Calculated properties

compound & space group & system & method & remark & result & measured \\
\hline
F3 Li1 Mg1 & Pm-3m & - & PBE+D3(BJ) & - & VRH Poisson's ratio 0.266; longitudinal wave velocity of the polycrystalline aggregate 7.271 km s⁻¹; transverse acoustic velocity vT in polycrystalline form 4.104 km s⁻¹; Debye temperature derived from elastic moduli 599.8 K & - \\
Ag1 Al1 Cu2 & Imm2 & [001] axis strained uniaxially by -0.8% & PBEsol & - & first-shell Ag bond distance (max.) 2.811 Å; ⟨ε⊥⟩ 0.323 % & - \\
Be1 Cd2 Se4 Zn1 & Pm & - & HSE06@PBE & - & calculated Eg^dir 1.743 eV & - \\
Mo1 S8 W3 & P-6m2 & using the W3MoSe8 cell parameters & rev-vdW-DF2 & - & calculated Eg^dir 1.080 eV & Mo0.25W0.75S2 (alloy, P63/mmc): optical gap 1.9 eV (1 layer, reflectance contrast at room temperature) \\
Pt1 Si1 Ta1 & F-43m & - & r2SCAN & - & density of states within about 0.2 eV of the Fermi energy 1.153 states/eV per atom; ⟨vF⟩ 2.691 10⁵ m/s & - \\
Sb2Te3 & - & sheet, -1.5% biaxial strain in its plane & PBE & - & strain-induced change in total energy 3.591 meV atom⁻¹; average in-plane stress (tensile positive) -1.219 N/m & - \\
Ge1 Pd6 Si2 & P-6 & - & r2SCAN & doubtful: it includes the strain energy of another functional's geometry & E_form -0.65 eV/atom & - \\
Ga2 In1 Sb3 & P3m1 & - & PBEsol & doubtful & G_VRH 23.00 GPa; modulus of elasticity (Hill average) 59.48 GPa; single-crystal elastic constant C11 78.36 GPa; single-crystal elastic constant C12 36.30 GPa; single-crystal elastic constant C13 27.03 GPa; single-crystal elastic constant C33 93.84 GPa & - \\
Ge2 S1 Se3 Sn2 & Pm & biaxial ε∥ = -1.5%, (001) plane & r2SCAN+rVV10 & - & mh* (harmonic average over directions) 0.381 mₑ; strain-induced change in total energy 3.112 meV atom⁻¹; mean in-plane stress (negative in compression) -1.386 GPa & - \\
Al2 P1 Sb1 & R3m & at p = 8 GPa & LDA & - & mean atomic volume 21.8 Å^3/atom & - \\
Bi3Sb & R3m & - & PBEsol & - & mean atomic volume 33.3 Å^3/atom & - \\
As2 Cu1 Ga1 Rb1 & P-4m2 & - & PBE & - & mean atomic volume 27.6 Å^3/atom & - \\